When monoclinic BiSb<sub>3</sub>S<sub>4</sub>Se<sub>2</sub> (Cm, #8) is calculated with optPBE-vdW, the theoretical band gap is 0.4 eV.
When trigonal CaBiAsO<sub>6</sub> (P312, #149) is calculated with DFT-HSE06 (remark: doubtful: it includes the strain energy of another functional's geometry), the formation energy is -1.5 eV per atom.
We ran PBEsol+DMFT on rhombohedral Rh<sub>2</sub>PtNiAl<sub>4</sub> (R-3m, #166) (strained +1.5% in shear between [1-100] and [0001]) and found that its largest lasting moment of a d shell in the paramagnet is 0.124 μB, its largest instantaneous moment of a d shell is 1.100 μB and its mass enhancement of the quasiparticles is 1.160.
When tetragonal Hf<sub>2</sub>TaInC (P4/mmm, #123) is calculated with SG4 (remark: without LO-TO splitting), the highest zone-center phonon frequency is 691 cm⁻¹.
We ran DFT-r2SCAN on thortveitite (Sc<sub>2</sub>Si<sub>2</sub>O<sub>7</sub>) (C2/m, #12) ((001)-plane biaxial strain: +2.4%) and found that its lowest optical phonon at the zone centre (negative if imaginary) is 137.8 cm⁻¹, its mean electronic relative permittivity is 3.347 and its long-wavelength refractive index (mean over directions) is 1.829. Experiment gives unstrained Sc2Si2O7 (thortveitite, C2/m) a refractive index of 1.756 (single crystal, at 589 nm, least principal value).
We ran PBE0 on tetragonal Pb<sub>4</sub>ZnS<sub>5</sub> (I-4m2, #119) and found that its theoretical smallest direct gap is 1.983 eV.
We ran WC on β-MoB ((010)-plane biaxial strain: -0.5%) and found that its theoretical band gap is 0.0 eV. When unstrained MoB (β, Cmcm) is measured, the band gap is 0 eV (metallic, no gap).
When tetragonal Cs<sub>4</sub>TlCl<sub>5</sub> (I4, #79) (uniaxially strained by +2.4% along [100]) is calculated with DFT-r2SCAN, the energy relative to the unstrained cell is 1.377 meV/atom and the uniaxial stress, positive in tension is 0.450 GPa.
When TaPt3 (Pm-3m) is calculated with HSE12, the volume is 15 Å³ per atom. Measurements on TaPt3 (Pmmn) find a volume of 15.39 Å³/atom (diffraction).
When BaSrAl4O8 (P-31m) is calculated with DFT-HSE06, the volume is 14 Å³ per atom.
When 3R-NbSe<sub>2</sub> ((0001)-plane biaxial strain: -0.5%) is calculated with BEEF-vdW, the density of states within about 0.2 eV of the Fermi level is 0.951 states/eV per atom, the mean Fermi velocity is 2.198 10⁵ m/s, the energy relative to the unstrained cell is 0.731 meV/atom and the mean in-plane stress, positive in tension is -0.866 GPa.
When monoclinic InAl<sub>2</sub>P<sub>2</sub>Sb (Cm, #8) is calculated with DFT-r2SCAN, the theoretical band gap is 1.4 eV.